DFT results

When WMoGeSi3 [Amm2, orthorhombic] (under uniaxial strain of +2% in the [100] direction) is calculated with MACE-MPA-0 (machine-learned potential), the cell volume per atom is 14 Å^3/atom. When hafnium orthosilicate [F-43m, cubic] is calculated with GGA-PBEsol (remark: doubtful), the harmonic average of the effective mass of holes over crystal directions is 1.957 mₑ. When CdS (P63mc) is measured, the volume is 25.12 Å³/atom (diffraction). When wurtzite cadmium(II) sulfide [P63mc, hexagonal] is calculated with GGA-PBE, the cell volume per atom is 26 Å^3/atom. When TbMnHgIn3 [Cmcm, orthorhombic] is calculated with GGA-PBE, the cell volume per atom is 23 Å^3/atom.